Computed values

DFT (LDA) predicts that Cu substituting for Pt (6-fold site) in Pt3Se4 in I41/amd (1 in 12) has an electronic density of states near the Fermi level (within about 0.4 eV) of 0.413 states/eV per atom.
DFT (LDA) predicts that the (010) surface of Mg2Pt3Al in Cmmm (6.2 Å film) (remark: doubtful: it includes the strain energy of another functional's geometry) has a surface energy γ of 1.99 J m-2.
DFT-PBEsol gives AlNbCN(11-20) in P3m1 (t_film = 6.4 Å) an ionization potential of 3.93 eV.
r2SCAN+SOC predicts that the point defect Nb_Ti^{×} in TiNb2Pt in P42/mmc (supercell size: 32 atoms, reference: pure elements) (remark: doubtful: it includes the strain energy of another functional's geometry) has a formation energy E_f of 0.34 eV.
r2SCAN+D3(BJ)-ATM+SOC predicts that the point defect Ga_Al (13-fold site) in Ti6Ir7Al16 in Fm-3m (on 1 of 16 sublattice sites) (remark: doubtful) has an electronic density of states near the Fermi level (within about 0.4 eV) of 0.497 states/eV per atom.
DFT-r2SCAN gives Rb4RhO4 in C2/m a largest on-site spin moment of 1.632 Bohr magnetons and a median of the optical transition energies of 5.880 eV.
DFT-r2SCAN predicts that the point defect Al_Mn in RbMnI3 in P63/mmc (on 1 of 6 sublattice sites) has a unit-cell parameter a of 8.191 Å, a unit-cell edge length c of 6.928 Å, an average distance from the dopant site to its 6 nearest neighbors of 2.934 Å and a change in cell volume per atom of 0.708 %.
DFT-PBEsol gives a sheet of HfTiV2Se8 a unit-cell parameter a of 3.434 Å, a b lattice parameter of 11.93 Å and a distance between the outermost atomic planes of 3.232 Å.
DFT-PBEsol gives SrZnCl4(001) in I41/a (t_film = 14.3 Å) a surface energy γ of 0.21 J m-2.
MACE-MPA-0 (machine-learned potential) predicts that Cs4RhO4 in I4/m (remark: not the ground state) has an elastic constant C44 of 3.40 GPa, a Poisson's ratio (Hill) of 0.361, a polycrystalline longitudinal sound velocity of 2.618 km/s, a transverse elastic wave velocity in the polycrystal of 1.221 km/s and a θ_D^el of 138.8 K.
r2SCAN+rVV10 predicts that the point defect Ni_Fe in MnZnFe4O8 in F-43m (on 1 of 8 sublattice sites) has a total spin magnetic moment of the cell of 46 Bohr magnetons and a largest on-site spin moment of 4.081 Bohr magnetons.
DFT-PBEsol gives Ni4Au3(100) in I4/mmm (t_film = 6.9 Å) a ⟨d_NN⟩ of 2.463 Å, a vertical distance between the film's topmost and bottommost nuclei of 5.629 Å and a shortest nearest-neighbor distance of 2.291 Å.
DFT-r2SCAN gives ScTi2Ga4(101) in I4/mmm (t_film = 16.6 Å) an electron work function of 4.54 eV.
In experiments on Mn3Sn (P63/mmc), the ordered moment is 3 μB (for Mn, by neutron diffraction). mTASK predicts that Mn3Sn in P63/mmc has an electronic density of states near the Fermi level (within about 0.4 eV) of 0.574 states/eV per atom, a spin polarization ratio near the Fermi energy of -37.70 % and a largest on-site spin moment of 3.531 Bohr magnetons.
SCAN+rVV10 gives Rh3Zn2Sb(11-20) in P-3m1 (t_film = 8.7 Å) an electronic density of states near the Fermi level (within about 0.2 eV) of 0.466 states/eV per atom.
DFT-PBEsol gives Ba3Cu2O6(101) in I4/mmm (t_film = 11.5 Å) a ⟨d_NN⟩ of 2.122 Å, a vertical distance between the film's topmost and bottommost nuclei of 10.84 Å and a shortest nearest-neighbor distance of 1.833 Å.